With DFT (PBEsol), we obtain for Ag2In2STe3 (space group C2) (remark: doubtful: the gap is so narrow that the bands may be crossed or inverted) a computed E_g (direct) of 0.111 eV.
With vdW-DF3-opt1, we obtain for Mg3Ga2P4 (space group C2/c) (under 6 GPa pressure) a computed E_g (direct) of 0.732 eV.
With hybrid DFT (HSE06), we obtain for LaScO3 (space group R-3c) (on the lattice of LaAlO3) a computed E_g (direct) of 6.260 eV. When unstrained LaScO3 (Pnma) is measured, the band gap is 6.0 eV (onset of optical conductivity).
With DFT (r2SCAN), we obtain for PbZnSeTe (space group P3m1) a computed E_g (direct) of 1.414 eV.
With hybrid DFT (HSE06), we obtain for FeSbO4 (space group I41md) (-1.2% biaxial strain in the (001) plane) a computed E_g (direct) of 3.244 eV, a strain energy of 3.542 meV per atom and a mean in-plane stress σ_∥ (positive = tensile) of -4.373 GPa.
Calculations on BaYAgSe3 (space group Cmcm) (+2% biaxial strain in the (001) plane) with TASK yield a computed E_g (direct) of 2.712 eV.
Calculations on HfZrN2O (space group I4mm) with WC yield a computed E_g (direct) of 2.009 eV.
With evGW0@r2SCAN, we obtain for ordered NaBr0.5I0.5 (space group R-3m) a computed E_g (direct) of 6.103 eV.